Simulation summary

HSE12 run on Pt2NiPdTe8 [P-1] finished: calculated band gap = 0.00 eV
DFT-PBEsol run on TaP [P63mc] finished: calculated band gap = 0.00 eV [measured: TaP (I41md): band gap = 0 eV (metallic, no gap)]
r2SCAN+D3(BJ)-ATM run on C2H2N2O [Pnma], at 3 GPa finished: calculated band gap = 4.04 eV
TM run on SrNiCoSn2 [P4/nmm], -0.5% biaxial strain in the (001) plane finished: calculated band gap = 0.00 eV